Simulation summary

crystal, symmetry, theory, cell volume per atom [A^3/atom], expt.
Ag2ZnSiO4, I-4, MACE-MPA-0+D3(BJ) (machine-learned potential), 13.2, Ag2ZnSiO4 (Pc): volume = 12.98 Å³/atom (diffraction)
Hf2Co6B, Fm-3m, DFT (PBEsol), 11.4, -
ordered In₀.₈Ga₀.₂As₀.₄Sb₀.₆, No. 44, PET-OMAD-S (machine-learned potential), 30.8, -
Ga₂Al₃N₃As₂, No. 5, hybrid DFT (HSE06), 14.7, -